According to r2SCAN, from the Fermi surface, Y2PtSi (space group Amm2) has an average plasma frequency of 2.82 eV.
At the r2SCAN, from the Fermi surface level, YPt2Si (space group Pnma) shows an average plasma frequency of 2.81 eV.
At the r2SCAN+rVV10, from the Fermi surface level, In3Se2 (space group R-3m) shows an average plasma frequency of 3.78 eV.
At the r2SCAN, from the Fermi surface level, AgBi3 (space group Imm2) shows an average plasma frequency of 5.85 eV.
According to r2SCAN, from the Fermi surface, orthorhombic PtSi (space group Pnma) has an average plasma frequency of 4.85 eV. In experiments on PtSi (Pnma), the plasma energy is 3.69 eV (film, IR ellipsometry).
According to r2SCAN, from the Fermi surface, TaNiPt2 (space group Pmmn) has an average plasma frequency of 3.90 eV.
At the r2SCAN+rVV10, from the Fermi surface level, Pd3Pb2S2 (space group I2_13) shows an average plasma frequency of 1.85 eV.
According to r2SCAN, from the Fermi surface, ZrTa2N (space group I4/mmm) has an average plasma frequency of 4.34 eV.
At the r2SCAN, from the Fermi surface level, tungsten digermanide (space group P6_222) shows an average plasma frequency of 1.59 eV.
According to r2SCAN, from the Fermi surface, TaNb2VTe8 (space group P-1) has an average plasma frequency of 1.22 eV.
At the r2SCAN, from the Fermi surface level, MnPd4Au4 (space group I4/mmm) shows an average plasma frequency of 6.34 eV.
According to r2SCAN+rVV10, from the Fermi surface, Pt3Ag2 (space group R-3m) has an average plasma frequency of 6.90 eV.
According to r2SCAN, from the Fermi surface, ScNi4Sn (space group F-43m) has an average plasma frequency of 2.97 eV.
According to r2SCAN, from the Fermi surface, Rb2Au3In (space group Pmma) has an average plasma frequency of 2.01 eV.
According to r2SCAN, from the Fermi surface, face-centered cubic gold has an average plasma frequency of 9.15 eV. As measured, Au (Fm-3m) has a plasma energy of 9.1 eV (Drude plasma energy).
At the r2SCAN, from the Fermi surface level, Pd4Se (space group P-42_1c) shows an average plasma frequency of 2.60 eV.